{"compound": "InCoNbLi", "space_group": "#216", "method": "r2SCAN", "calculated electronic band gap [eV]": 0.92}
{"compound": "Ti2ScNaO6", "space_group": "#148", "system": "gap: HSE06, wavelength: 589, thickness: 500", "method": "r2SCAN with independent particles and HSE06's gap, at 589 nm", "refractive index at 589 nm (for photon energies below the direct gap)": 1.98, "birefringence at 589 nm (if below the direct band gap)": 0.332}
{"compound": "Bi17K15O32", "space_group": "#5", "method": "r2SCAN+rVV10", "ρ_calc [g/cc]": 6.52, "energy above the lowest-energy combination of other phases [meV atom⁻¹]": 34, "cohesive energy [eV per atom]": 3.80}
{"compound": "Lu2Ni2O7", "space_group": "Fd-3m", "system": "temperature: 300, grain: 50", "method": "Boltzmann equation in r2SCAN+U", "orientation-averaged phonon thermal conductivity at T = 300 K from r²SCAN+U Boltzmann transport calculations [W m⁻¹ K⁻¹]": 8.64, "smallest principal value of the lattice thermal conductivity tensor at 300 K from the Boltzmann transport equation with r²SCAN+U [W m⁻¹ K⁻¹]": 8.64, "lattice thermal conductivity anisotropy κ_max/κ_min at 300 K (r2SCAN+U, BTE)": 1.00, "mean relative phonon linewidth at 300 K (BTE, r2SCAN+U) [%]": 1.53, "wave-like tunneling fraction of the lattice thermal conductivity at 300 K from the Boltzmann transport equation with r2SCAN+U [%]": 5.78, "mean phonon thermal conductivity κ_ph at 300 K and 50 nm grain size calculated using r2SCAN with a Hubbard U correction [W m⁻¹ K⁻¹]": 3.9}
{"compound": "BiCu2O6P", "space_group": "#62", "method": "HSE06", "magnetization M [Bohr magnetons per atom]": 0.00}
{"compound": "Mg2PdO4", "space_group": "Cmmm", "method": "HSE06", "calculated minimum direct band gap [eV]": 3.40}
{"compound": "GaKSb4", "space_group": "#62", "system": "temperature: 600, bands: hse06, carriers: holes, doping: 19", "method": "AMSET without the carriers' screening of phonons (r2SCAN's bands fitted to HSE06's, with spin-orbit coupling)", "AMSET-calculated hole mobility μ_h at 600 K [cm²/(V s)]": 46, "AMSET-calculated p-type mobility at 600 K along the axis with the second-highest mobility [cm²/(V s)]": 39, "Fröhlich scattering fraction for holes in the impurity-free crystal at 600 K [%]": 89, "1/τ_POP (holes, pure crystal, 600 K) [per ps]": 59.0, "AMSET-calculated mobility at 600 K for a hole concentration of 10¹⁹ cm⁻³ [cm²/(V s)]": 34, "AMSET electrical conductivity at 600 K for a hole concentration of 10¹⁹ cm⁻³ [S/cm]": 54}
{"compound": "Zr2CO", "space_group": "I41/amd", "method": "r2SCAN", "rigidity modulus [GPa]": 137, "Young's modulus [GPa]": 338}
{"compound": "SnPbTeSe", "space_group": "#160", "method": "HSE06", "calculated minimum direct band gap [eV]": 0.42}
{"compound": "WC-type niobium nitride", "method": "r2SCAN", "rigidity modulus [GPa]": 225, "Young's modulus [GPa]": 551, "experimental value": "NbN (hexagonal): Young's modulus = 480 GPa; NbN (phase not stated): shear modulus = 156 GPa (isotropic average)"}
{"compound": "Be2Ti6C7", "space_group": "#166", "method": "r2SCAN", "V/N [Å³/atom]": 9.5}
{"compound": "YMg7Al13C14", "space_group": "P1", "method": "r2SCANh", "calculated electronic band gap [eV]": 2.42}
{"compound": "Pr3Sr2As4Br", "space_group": "#194", "method": "r2SCAN+rVV10", "E_f [eV per atom]": -1.78}
{"compound": "InY3Se6", "space_group": "#36", "method": "perturbation theory (r2SCAN)", "electronic contribution to the dielectric constant as entered in AMSET": 7.1}
{"compound": "Mg2SnTa2O9", "space_group": "R-3c", "system": "temperature: 300", "method": "HSE06", "HSE06 lattice thermal conductivity κ_lat in the c direction at 300 K from the phonon Boltzmann equation [W m⁻¹ K⁻¹]": 6.10}
{"compound": "Th4Pr3N7", "space_group": "#146", "method": "r2SCAN", "V/N [Å³/atom]": 17.4}
{"compound": "Cu2AgPSe4", "space_group": "#121", "system": "temperature: 300", "method": "Boltzmann equation in r2SCAN", "lattice thermal conductivity (κ_xx + κ_yy + κ_zz)/3 at 300 K (r2SCAN, BTE) [W m⁻¹ K⁻¹]": 0.66, "minimum over directions of the lattice thermal conductivity κ_l at 300 K from r2SCAN Boltzmann transport [W m⁻¹ K⁻¹]": 0.50, "ratio of κ_L in the most conductive direction to that in the least conductive at 300 K (Boltzmann transport, r²SCAN)": 1.47, "mean fractional phonon linewidth at T = 300 K from r²SCAN Boltzmann transport calculations [%]": 6.79, "ratio of coherence conductivity κ_c to total lattice thermal conductivity κ_L at 300 K (BTE with the r2SCAN functional) [%]": 22.96}
{"compound": "zinc-blende beryllium sulfide", "method": "HSE06", "magnetization M [Bohr magnetons per atom]": 0.00}
{"compound": "MgKHF2", "space_group": "#164", "method": "r2SCAN+rVV10", "E_f [eV per atom]": -2.53}
{"compound": "rock-salt indium arsenide", "method": "r2SCAN", "V/N [Å³/atom]": 23.0, "experimental value": "InAs (F-43m): volume = 27.79 Å³/atom (diffraction)"}
{"compound": "SnAl2Ga3KP6", "space_group": "#186", "method": "Boltzmann equation in the hybrid HSE06", "coherence fraction κ_C/κ_L at 300 K (HSE06, BTE) [%]": 0.81, "mode-averaged phonon linewidth normalized by frequency at 300 K with the HSE06 hybrid functional [%]": 0.6, "average κ_L at 300 K (HSE06, BTE) [W m⁻¹ K⁻¹]": 11.98}
{"compound": "TiNiH3", "space_group": "Cmcm", "method": "r2SCAN", "√⟨v_F²⟩ [10⁵ m/s]": 3.21, "ω_p (E ∥ a) [eV]": 3.78, "b-axis plasma frequency [eV]": 3.24, "c-axis plasma frequency [eV]": 3.66}
{"compound": "Nb2Sn2Ti2GaScO16(011)", "space_group": "#3", "method": "r2SCAN", "surface formation energy [J m-2]": 1.30}
{"compound": "Ti2LuB4C(01-15)", "space_group": "#166", "method": "r2SCAN", "electron work function [eV]": 3.81}
{"compound": "PtFe3BaSb12(4-3-11)", "space_group": "#148", "system": "treated as non-magnetic", "method": "r2SCAN", "surface formation energy [J m-2]": 1.04}
{"compound": "LaSr3O4", "space_group": "#221", "method": "r2SCAN", "ρ_calc [g/cc]": 5.68, "energy above the lowest-energy combination of other phases [meV atom⁻¹]": 66, "cohesive energy [eV per atom]": 5.53, "electronic density of states at the Fermi level N(E_F) [per eV per atom]": 0.21}
{"compound": "zirconia", "space_group": "#60", "method": "r2SCAN", "rigidity modulus [GPa]": 63, "Young's modulus [GPa]": 164, "experimental value": "ZrO2 (baddeleyite, P21/c): shear modulus = 97 GPa; ZrO2 (phase not stated): Young's modulus = 200 GPa"}
{"compound": "Ca3MgPd3", "space_group": "Cmcm", "system": "spin-orbit: if heavy", "method": "r2SCAN", "r2SCAN resistivity of a square wire of width 8 nm at 300 K, including any spin-orbit correction [micro-ohm cm]": 26.5}
{"compound": "ThIn2O4", "space_group": "#123", "system": "temperature: 300", "method": "r2SCAN", "lattice contribution to the thermal conductivity at 300 K, maximized over direction (Boltzmann equation, r2SCAN functional) [W m⁻¹ K⁻¹]": 13.57, "Tr(κ_L)/3 of the isotopically pure material at 300 K (BTE, r2SCAN functional) [W m⁻¹ K⁻¹]": 12.30, "four-phonon contribution to the total scattering rate of heat-carrying phonons at 300 K (BTE, r2SCAN) [%]": 4.4, "phonon mean free path at 50% cumulative lattice thermal conductivity at 300 K (BTE, r2SCAN) [nm]": 127.7, "κ_lat along the a axis at 300 K from the phonon Boltzmann equation in r2SCAN [W m⁻¹ K⁻¹]": 13.57, "b-axis κ_l at T = 300 K obtained by solving the BTE with the r²SCAN functional [W m⁻¹ K⁻¹]": 13.57}
{"compound": "VTiC2", "space_group": "#141", "system": "spin-orbit: if heavy", "method": "linear response in r2SCAN", "EPC constant λ (r2SCAN, SOC-corrected where applicable)": 0.56}
{"compound": "Ta2KRb3Cs2O8(14-50)", "space_group": "#146", "method": "r2SCAN", "surface formation energy [J m-2]": 0.24}
{"compound": "Sn3HgSbAs", "space_group": "#11", "method": "r2SCAN+rVV10", "V/N [Å³/atom]": 26.4}